Simulation summary

tetragonal niobium oxide (Nb2O5) (I4/mmm); PBE; calculated smallest direct gap: 1.061 eV [experiment: Nb2O5 (orthorhombic T-phase, Pbam): band gap 3.42 eV (powder, UV-vis spectroscopy)]
cubic Ru (Im-3m); PBE; mean atomic volume: 14.2 Å³/atom [experiment: Ru (P63/mmc): volume 13.55 Å³/atom (diffraction)]
hexagonal ordered W0.8Mo0.2N (P-6m2); MACE-MPA-0 (machine-learned potential); frequency of the lowest Γ-point optical mode (negative values denote imaginary frequencies): 72.54 cm-1
NbTaGe2 (P4/mmm); PET-MAD-S 1.6 (machine-learned potential); mean atomic volume: 17.8 Å³/atom
rhombohedral bismuth ruthenium iron oxide (Bi2RuFeO6) (R3), -1% isotropic strain within the (0001) plane; PBEsol; spin polarization around the Fermi energy: 24.28 %; highest spin magnetic moment among all atomic sites: 3.595 μB; E_strained − E_unstrained: 1.763 meV per atom; mean in-plane stress σ∥ (positive = tensile): -2.270 GPa
trigonal Ga5BAs6 (P3m1); LDA; E_form: -0.18 eV/atom
Hf2GeSiO8 (I-4), -3% uniaxial strain along [100]; PBEsol; hole eff. mass (directional harmonic avg.): 1.284 m0; E_strained − E_unstrained: 8.937 meV per atom; uniaxial stress (tension positive): -9.299 GPa
B2 RuTi; PBE; D_calc: 8.468 g/cm3; mean nearest-neighbour (NN) spacing: 2.667 Å; a: 3.080 Å; average Ti-site bond length (8 nearest neighbors): 2.667 Å [experiment: a = 3.06 Å (CsCl type)]
rhombohedral zinc oxide (ZnO) (R-3m), lattice fixed to that of NiO; rigid-ion Morse (force field); ω_max(Γ) of the simulation cell: 708.3 cm-1
rhombohedral barium mercury fluoride (BaHgF4) (R-3m), at 4 gigapascals; PBEsol; mean atomic volume: 16.1 Å³/atom
rhombohedral silver chromium telluride (AgCrTe2) (R3m), +3% isotropic strain within the (0001) plane; revPBE+U; net magnetic moment μ: 0.76 μB/atom
coesite (SiO2) (C2/c), (001)-plane biaxial strain: -4.5%, cell clamped out of plane; non-SCC DFTB (tight binding) (remark: without LO-TO splitting); top zone-centre optical mode: 1369 cm-1 [experiment: unstrained SiO2 (P42/mnm): highest zone-centre phonon 966.2 cm⁻¹ (Raman)]